Simulation summary

Compound & Symmetry & System & experiment & Method & Mean atomic volume [Å³ per atom] \\
\hline
SnSi7 & P-43m & +1% biaxial strain in the (001) plane & - & DFT (r2SCAN) & 22.0 \\
palladium nickel germanide PdNiGe₂ & No. 11 & under biaxial strain of +3% in the (010) plane & - & DFT (PBEsol) & 14.6 \\
indium phosphide InP & - & - & volume 25.41 Å³/atom (diffraction) & DFT (r2SCAN) & 25.7 \\
hexagonal MoP & - & under biaxial strain of -2% in the (0001) plane & unstrained MoP (P-6m2): volume 14.35 Å³/atom (diffraction) & PET-MAD-S 1.6 (machine-learned potential) & 14.0 \\